DFT results

crystal	symmetry	case	theory	remark	result	experimental value
Al3B2As5	R3m	(11-20) surface, 3.7 Å film	r2SCAN meta-GGA	-	electron affinity χ 4.18 eV	-
ordered Si0.75Ge0.25C	Cm, monoclinic	-	HSE06 hybrid DFT	-	formation energy referenced to the P63mc phases of SiC and GeC 10.76 meV atom⁻¹	-
LaSi (lanthanum monosilicide)	Cmcm, orthorhombic	-	HISS+SOC	-	atomic volume 25.6 Å³ per atom	LaSi (Pnma): volume = 25.16 Å³/atom (diffraction)
Sc6PtSe2	P-62m, hexagonal	-	HSE06 hybrid DFT	doubtful: it includes the strain energy of another functional's geometry	heat of formation -1.07 eV per atom	-
YScPd2	-	(110) thin film, about 7 Å thick	MS-B86bl	-	workfunction 3.28 eV	-
MgTi2Rh3	P4/mmm	-	HSE06 hybrid DFT	-	average DOS within approximately ±0.4 eV of the Fermi level 0.479 states/eV per atom	-
ordered Hg0.5Zn0.5S	Pna2_1, orthorhombic	(0 1 0) face, 4.0 Å film	HISS	doubtful: it includes the strain energy of another functional's geometry	surface energy γ 0.26 J/m^2	-
Ba2LiAgHfS5	P-1	-	PET-OMat-S+D3(BJ) (machine-learned potential)	-	heat of formation -1.67 eV per atom	-
Ni6Au2Sn7Pb5	Pm, monoclinic	-	PET-OMat-S (machine-learned potential)	-	atomic volume 21.7 Å³ per atom	-
FeCr2Se4	C2/m	(010) surface, 5.4 Å film	PBEsol+DMFT	-	maximum dynamically screened moment of a d shell in the paramagnetic state 3.414 μB; maximum instantaneous local moment of a d shell 3.625 μB	-
tetragonal barium molybdate(VI)	-	point defect Mn_Mo, 1 in 4	r2SCAN meta-GGA	-	net μ_spin per cell 1 μB; largest atomic spin magnetic moment 0.809 μB	-
FeRhAl2	P4/mmm, tetragonal	-	PBEsol+DMFT	-	maximum dynamically screened moment of a d shell in the paramagnetic state 0.443 μB; maximum instantaneous local moment of a d shell 1.659 μB; mass enhancement m*/m 1.498	-
Co2Hf3Si4	C2/m, monoclinic	point defect V_Hf (q = 0) (13-fold site), 27-atom cell	HSE06 hybrid DFT	-	average DOS within approximately ±0.4 eV of the Fermi level 0.356 states/eV per atom	-
ordered Ga0.8Al0.2As0.2Sb0.8	Cm, monoclinic	(0 1 0) face, 8.5 Å film	DFT-LDA	doubtful: it includes the strain energy of another functional's geometry	surface energy γ 0.68 J/m^2	-
Ba3Au	R-3m, rhombohedral	(11-20) face, 11.5 Å film	r2SCAN meta-GGA	-	average distance from each atom to its closest neighbor 3.544 angstrom; film thickness (nucleus to nucleus) 9.361 angstrom; smallest interatomic separation 3.194 angstrom	-
TaSi	P213	(001) surface, 10.0 Å film	WC	-	average DOS within approximately ±0.2 eV of the Fermi level 0.453 states/eV per atom	-
Mg4ZrAg5	P4/mmm	(101) surface, 12.4 Å film	SevenNet-l3i5 (machine-learned potential)	-	surface energy γ 0.90 J/m^2	-
Cs2Sb	Pnma, orthorhombic	point defect V_Cs (q = 0) (11-fold site), 48-atom cell	r2SCAN+rVV10	-	net μ_spin per cell 0.992 μB	-
Ca2MgSe3	Immm, orthorhombic	(1 0 0) face, 8.1 Å film	r2SCAN meta-GGA	-	electron affinity χ 2.85 eV	-
VMo4Ge3	I4/mcm, tetragonal	(1 0 1) face, 4.3 Å film	DFT (PBEsol)	-	average DOS within approximately ±0.2 eV of the Fermi level 0.588 states/eV per atom	-
ZrGa2-type TiAl2	-	point defect Mn_Al (site 1 of 3), 1 in 24	DFT (PBEsol)	-	substitution energy E_sub 0.64 eV	-
ordered ZnS0.25Se0.25Te0.5	R3m, rhombohedral	point defect V_Te (q = 0) (site 2 of 2), 32-atom cell	GW (G₀W₀@r2SCAN)	doubtful: the step to a band edge, which was taken from another method's bands, may not hold here	theoretical maximum bandgap in the neighbourhood of the Fermi energy 1.270 eV; theoretical occupied-unoccupied gap 1.270 eV	-
K2AgCoH6	P-3m1, trigonal	(11-20) face, 11.2 Å film	HSE06 hybrid DFT	-	surface energy γ 0.31 J/m^2	-
CaMg6Cu6	C2/m, monoclinic	point defect Zn_Cu (site 2 of 2), 1 in 12	DFT-LDA	doubtful: it includes the strain energy of another functional's geometry	substitution energy E_sub -0.19 eV	-
BaAgVTe3	P2_1/m, monoclinic	(0 0 1) face, 9.5 Å film	HISS	doubtful	electron affinity χ 4.44 eV	-
Pt3Cu2	P4/m, tetragonal	(1 1 0) face, 17.2 Å film	r2SCAN meta-GGA	-	workfunction 4.92 eV	-
Cu2Ag3	C2/m, monoclinic	-	DFT (PBEsol)	-	atomic volume 14.6 Å³ per atom	-
Ta4Nb2C5	C2/m, monoclinic	(1 1 0) face, 9.0 Å film	PET-OMat-S (machine-learned potential)	-	surface energy γ 2.43 J/m^2	-
B2 PtAl	Pm-3m	-	r2SCAN meta-GGA	-	atomic volume 14.4 Å³ per atom	-
Mg6La2Ge3	-	(10-10) thin film, about 7 Å thick (on the ordered crystal's own axes), with Sn for the outermost Ge	DFT (PBEsol)	-	average DOS within approximately ±0.2 eV of the Fermi level 0.549 states/eV per atom	-
SrPtGa3	Cmcm, orthorhombic	(1 0 0) face, 6.3 Å film	r2SCAN+SOC	-	workfunction 4.02 eV	-
rhombohedral lanthanum aluminum oxide	R-3c, rhombohedral	point defect Pb_Al, 7.14% Pb	HSE06 hybrid DFT	-	theoretical maximum bandgap in the neighbourhood of the Fermi energy 3.050 eV; theoretical occupied-unoccupied gap 1.382 eV; net μ_spin per cell 1 μB; largest atomic spin magnetic moment 0.236 μB	undoped LaAlO3 (R-3c): band gap = 5.6 eV (single crystal, optical measurement)